Calculated properties

* platinous sulfide (PtS) (space group P42/mmc, #131), structure relaxed at the r²SCAN level: r²SCAN+DMFT at 600 K with a fixed double counting, paramagnetic computed band gap 1.00 eV; vs expt.: optical gap 0.8 eV (298 K)
* beta-silver mercuric iodide: GW (G₀W₀@r²SCAN) computed band gap 2.76 eV; vs expt.: Ag2HgI4 (I-4): band gap 2.45 eV (nanostructure, diffuse reflectance)
* seligmannite (CuPbAsS3), structure relaxed at the r²SCAN level: G₀W₀@PBE computed band gap 1.74 eV; vs expt.: band gap 1.31 eV (orthorhombic)
* SnHgAg2Se3S (space group Cm, #8): GW (G₀W₀@HSE06) computed band gap 0.92 eV
* OsRbOBr4 (space group C2/m, #12): HSE06 computed band gap 0.49 eV
* CuBaTeF (space group P4/nmm, #129), structure relaxed at the r²SCAN level: G₀W₀@HSE06 computed band gap 2.54 eV; vs expt.: band gap 2.3 eV
* barite-type barium chromate(VI), structure relaxed at the r²SCAN level: evGW0 computed band gap 5.54 eV; vs expt.: band gap 2.63 eV
* MnOF2 (space group P21/c, #14): HSE06 computed band gap 1.98 eV